Simulation summary

At the GGA-PBEsol level, orthorhombic ZnSiN₂ ((010)-plane biaxial strain: +2.4%) shows a calculated smallest direct gap of 3.280 eV. According to SCAN, CuAgYBaO₅ (No. 99) (remark: doubtful) has a density of states within about 0.2 eV of the Fermi level of 0.301 states/eV per atom. At the DFT-LDA level, ordered TiGa₀.₅Al₀.₅ (No. 25) ([100] axis strained uniaxially by +3%) shows a mean transverse strain of -0.853 %. According to GGA-PBEsol, VTa₃S₁₀ (No. 8) has a density of 4.421 g/cm³, a mean distance to the nearest neighbour of 2.264 Å, a lattice constant a of 11.75 Å, a lattice constant b of 6.263 Å, a lattice constant c of 10.50 Å and a β of the conventional cell of 117.3 °. At the HSE06@PBE level, ordered CsPbBr₁.₅I₁.₅ (No. 25) shows a calculated band gap of 2.14 eV. When CsPbBr1.5I1.5 (alloy, Pnma) is measured, the band gap is 2.17 eV (film, 295 K, optical absorption). According to PET-OMat-S (machine-learned potential), CuAl₂Co₅ (No. 156) has a volume of 11.8 Å³/atom. According to PBE0+D3(BJ)-ATM, ordered Mg₂Ge₀.₅Si₀.₅O₄ (No. 216) (fixed Mg₄SnSiO₈ cell) has a calculated band gap of 6.04 eV. According to GFN1-xTB (tight binding), ordered Ga₀.₅Al₀.₅P (No. 156) ((112̄0)-plane biaxial strain: -1.2%) has an energy relative to the unstrained cell of 2.787 meV/atom and a mean in-plane stress, positive in tension of -1.709 GPa. According to PBE+D3, ordered Cd₀.₅Hg₀.₅I₂ (No. 115) ((001)-plane biaxial strain: -0.75%) has a calculated band gap of 1.53 eV. According to DFT-LDA, Ge₂BiGaTe₅ (No. 156) ((0001)-plane biaxial strain: -1.5%) has an energy relative to the unstrained cell of 3.283 meV/atom and a mean in-plane stress, positive in tension of -1.268 GPa. At the GGA-PBEsol level, MgCaGe₂Si₂ (No. 160) shows a density of states within about 0.2 eV of the Fermi level of 0.210 states/eV per atom. According to GGA-PBE, In₅S₅Cl (No. 11) ((001)-plane biaxial strain: +2.25%) has an energy relative to the unstrained cell of 3.979 meV/atom and a mean in-plane stress, positive in tension of 1.140 GPa.